Computed values

formula, symmetry, case, experiment, method, remark, volume [Å³/atom]
monoclinic ZnCdSn4O6, Pm, -, -, r2SCAN, -, 18.1
CTe2, P42/mnm, at 0.5 GPa, -, PBEsol+D3(BJ), -, 27.2
orthorhombic NbW2Pt2Al4, C222, under 4 GPa, -, SG4, -, 15.1
triclinic ordered PtSe0.125S0.875, P1, "ε_[010] = +1.6%, uniaxial", -, GFN1-xTB (tight binding), -, 18.0
C6H8B2O4, P-1, +1.2% biaxial strain in the (010) plane, "unstrained C6H8B2O4 (P-1): volume 9.30 Å³/atom (293 K, diffraction)", PET-MAD-S 1.6+D3(BJ) (machine-learned potential), -, 8.9
Hf3NbC2Si2, P3m1, +1.5% uniaxial strain along [1-100], -, PET-OMat-S (machine-learned potential), -, 15.3
GeAs2S2Te2, Pmm2, at 0.5 GPa, -, PET-OMAD-S (machine-learned potential), -, 23.9
monoclinic MgSnSSe, P2/m, under 9 GPa, -, PET-MAD-S 1.6 (machine-learned potential), -, 20.2
Sc3GaAl2N6, Cm, +1.6% uniaxial strain along [001], -, SCAN, -, 12.3
orthorhombic Y2ScZn6Al6, Fmmm, -, -, HISS, -, 18.0
Bi8Te3, R-3m, at 8 GPa, -, GFN1-xTB (tight binding), -, 29.6
Sc4ZrFe5, P4/mmm, at 2 GPa, -, r2SCAN+rVV10, doubtful: the cell's symmetry or starting geometry may have kept it from a lower structure, 16.3
Mg2ZnHgSe4, Cm, -1% uniaxial strain along [100], -, MACE-MPA-0 (machine-learned potential), -, 27.1
trigonal BeCdHgSe3, P3m1, (0001) in-plane biaxial strain of +0.5%, -, PBEsol, -, 24.7
orthorhombic AgCa2GaS4, Pmn21, -, -, PBEsol, -, 25.2
carbon dioxide-III, -, (010) in-plane biaxial strain of +2.25%, "unstrained CO2 (Pa-3): volume 14.82 Å³/atom (150 K, diffraction)", PET-MAD-S 1.6+D3(BJ) (machine-learned potential), -, 14.5